DFT results

B6N5Sb in Pmm2
functional: r2SCAN meta-GGA
volume per atom: 8 Å3/atom

Ba₂MgCu in R3m
functional: r2SCAN meta-GGA
volume per atom: 42 Å3/atom

V₄W in R3̄m
functional: PET-MAD-S 1.6 (machine-learned potential)
volume per atom: 14 Å3/atom

SnSi₂Ge in Cm
functional: r2SCAN meta-GGA
volume per atom: 24 Å3/atom

Ba₂CaH₆ in Fm3̄m
functional: DFT (PBEsol)
volume per atom: 16 Å3/atom

GdGa₃O₆ in R3, +2.4% [0001] uniaxial strain
functional: HSE06 hybrid DFT
volume per atom: 11 Å3/atom

Nb₂WMo₂ in I4/mmm
functional: LAK
volume per atom: 17 Å3/atom

NaCaAt₃ in P6₃/mmc
functional: PET-MAD-S 1.6 (machine-learned potential)
volume per atom: 48 Å3/atom

3R-NbSe₂ in R3m
functional: optB88-vdW
volume per atom: 23 Å3/atom
experimental value: volume 21.62 Å³/atom (diffraction)

Cs2Y2S3Te in P3m1, -4.5% biaxial strain in the (0001) plane
functional: DFT (PBEsol)
volume per atom: 28 Å3/atom

Na₂La₂Se₃S in Cm
functional: r2SCAN meta-GGA
volume per atom: 28 Å3/atom

LaScCu₂ in P4/mmm
functional: DFT (PBEsol)
volume per atom: 19 Å3/atom